formula  space group  case  functional  remark  result  experiment
GeS  -  isolated sheet  HSE06@PBE  -  calculated band gap 2.41 eV  -
rhenium iron arsenide ReFeAs  P-62m, hexagonal  under 10 GPa pressure  DFT (r2SCAN)  -  density of states within about 0.2 eV of the Fermi level 0.523 states/eV per atom; spin polarisation near the Fermi level -15.66 %; largest spin moment on one atom 1.231 μB  -
titanium tin selenide TiSn2Se6  -  isolated sheet, uniaxial ε = -1.5% along the shortest lattice translation  LAK  doubtful: so small a gap may close between the k-points  calculated band gap 0.04 eV  -
tin germanide SnGe  P63mc, hexagonal  -  PET-MAD-S 1.6 (machine-learned potential)  -  bulk modulus 51 GPa  -
tungsten molybdenum telluride WMoTe4  P-6m2, hexagonal  +3% (0001) biaxial strain, out-of-plane dimension fixed  DFT (LDA)  -  hole mass (harmonic mean over directions) 1.176 m_e  -
Ta3VO10  Pm  at 15 GPa  DFT (r2SCAN)  doubtful  mean electron effective mass 1.97 m_e  -
YInGa2N4  Pmmm  at 5 GPa  vdW-DF  doubtful  density of states within about 0.2 eV of the Fermi level 0.149 states/eV per atom  -
LaTaO4  Cmmm  -  DFT (r2SCAN)  -  formation energy -3.30 eV/atom  -
Au4SSe  Amm2, orthorhombic  -  PW91  doubtful: the gap is so narrow that the bands may be inverted  hole mass (harmonic mean over directions) 0.134 m_e  -
tantalum niobium carbide Ta6NbC7  R-3m, rhombohedral  under 6 GPa pressure  DFT (PBEsol)  -  density of states within about 0.4 eV of the Fermi level 0.307 states/eV per atom  -
rhombohedral LaAlO3  -  -2% (0001) biaxial strain  DFT (LDA)  -  calculated band gap 3.77 eV  unstrained LaAlO3 (R-3c): band gap = 5.6 eV (single crystal, optical measurement)
zincblende SiGe  F-43m, cubic  -  PET-OMat-S (machine-learned potential)  -  shear modulus (Hill average) 53.24 GPa; Young's modulus (Hill average) 128.3 GPa; energy relative to the Imm2 structure 9.71 meV/atom  -
bismuth telluride Bi2Te3  -  isolated sheet  DFT (PBE)  -  lowest optical phonon at the zone centre (negative if imaginary) 35.00 cm⁻¹  -
vanadium molybdenum carbide VMoC  P3m1, trigonal  -0.5% (11-20) biaxial strain  DFT (PBE)  -  lattice constant a 2.973 Å; lattice constant c 4.553 Å; density 7.541 g/cm³; mean distance to the nearest neighbour 2.048 Å; shortest distance from V to its first shell of neighbours 2.019 Å; longest distance from V to its first shell of neighbours 2.027 Å  -
CaCeCuO4  Aem2  -1% biaxial strain in the (001) plane  DFT (LDA)  -  longest distance from Ca to its first shell of neighbours 2.660 Å; strain normal to the (001) plane 0.935 %  -
rubidium manganese hydride RbMnH3  Pm-3m, cubic  -  PBE0  -  net magnetic moment 0.00 μB/atom  -